DFT results

When CdZnGe2Sb4 (I-4) is calculated with SevenNet-l3i5 (machine-learned potential), the volume is 31.3 Å³/atom.

We ran MACE-MPA-0 (machine-learned potential) on triclinic Al2AsGa2In2Sb5 (P1, No. 1) and found that its volume is 30.6 Å³/atom.

We ran LDA on orthorhombic Ni6TaV (Cmmm, No. 65) and found that its volume is 11.1 Å³/atom.

When trigonal As3B4Ga2Sb3 (P3m1, No. 156) is calculated with r²SCAN, the volume is 18.9 Å³/atom.

We ran r²SCAN on orthorhombic Al2GaN3 (Cmc21, No. 36) and found that its volume is 10.7 Å³/atom.

When Ni8B3C (P422) is calculated with HISS, the volume is 8.3 Å³/atom.

We ran OFR2 on tetragonal Pb2Ru (I4/mcm, No. 140) (under 1.5 GPa pressure) and found that its volume is 21.1 Å³/atom.

When Mg3As2 (Pn-3m) is measured, the volume is 22.70 Å³/atom (diffraction). We ran WC on β-magnesium arsenide (P-3m1, No. 164) and found that its volume is 21.5 Å³/atom.

When trigonal Ca2RuZn6 (P-3m1, No. 164) is calculated with r²SCAN, the volume is 17.9 Å³/atom.

We ran PET-OMat-S+D3(BJ) (machine-learned potential) on cubic AsIn4P3 (P-43m, No. 215) and found that its volume is 26.3 Å³/atom.

Experiment gives BiInO3 (Pna21) a volume of 13.99 Å³/atom (diffraction). We ran r²SCAN on monoclinic bismuth indate (Cm, No. 8) and found that its volume is 16.2 Å³/atom.

We ran HISS on TiNb2Pt (Ama2) and found that its volume is 16.5 Å³/atom.

We ran PBEsol on monoclinic Nb10PbSn (C2/m, No. 12) and found that its volume is 18.2 Å³/atom.

We ran PBEsol on tetragonal GeSi7 (P-4m2, No. 115) and found that its volume is 20.3 Å³/atom.

When orthorhombic Ir3MoRu3W (Amm2, No. 38) is calculated with r2SCAN+SOC, the volume is 14.2 Å³/atom.

When monoclinic FLuO3Se (P21/m, No. 11) is calculated with LC-ωPBE, the volume is 16.1 Å³/atom.

We ran rev-vdW-DF2 on tetragonal CHgNiRh2 (P4/mmm, No. 123) and found that its volume is 13.1 Å³/atom.

When Ca2NiP (Amm2) is calculated with r²SCAN, the volume is 21.6 Å³/atom.

We ran PBEsol on Ni2AgCuIn2 (P3m1) (-1% biaxial strain in the (11-20) plane) and found that its volume is 14.7 Å³/atom.

In the lab, unstrained Bi2WO6 (Pca21) shows a volume of 13.55 Å³/atom (diffraction). When Bi2WO6 (Aea2) (-0.75% uniaxial strain along [010]) is calculated with r2SCAN+SOC, the volume is 13.9 Å³/atom.

When rhombohedral Cd4PbSeTe4 (R3m, No. 160) is calculated with PET-OMAD-S+D3(BJ) (machine-learned potential), the volume is 33.8 Å³/atom.

When Ca2Au (Cmce) (-0.5% uniaxial strain along [100]) is calculated with r²SCAN, the volume is 34.0 Å³/atom.

We ran HSE06 on monoclinic BaO3SSr5Te2 (Cm, No. 8) and found that its volume is 26.2 Å³/atom.

When trigonal O6PbRu2 (P-31m, No. 162) is calculated with GAM, the volume is 14.1 Å³/atom.

We ran LDA on orthorhombic Pt2RhZn (Cmmm, No. 65) (ε_biax = -3% in the (001) plane) and found that its volume is 13.4 Å³/atom.

We ran MACE-MPA-0 (machine-learned potential) on triclinic O12Pb3Sn5 (P1, No. 1) and found that its volume is 15.5 Å³/atom.

When trigonal Bi4GeSTe6 (P-3m1, No. 164) is calculated with optPBE-vdW, the volume is 33.7 Å³/atom.

When cubic PRhSe (P213, No. 198) is calculated with r²SCAN, the volume is 16.5 Å³/atom.

When AgNCO (Cmcm) is calculated with MACE-MPA-0+D3(BJ) (machine-learned potential), the volume is 15.5 Å³/atom.

We ran rVV10 on rhombohedral AsAt3 (R-3, No. 148) (under 3 GPa pressure) and found that its volume is 36.2 Å³/atom.

We ran PET-MAD-S 1.6 (machine-learned potential) on orthorhombic Cd3PbTe4 (Pmm2, No. 25) and found that its volume is 38.0 Å³/atom.

We ran PBEsol on cubic InN4Sc3 (Pm-3m, No. 221) (ε_[111] = -2%, uniaxial) and found that its volume is 11.4 Å³/atom.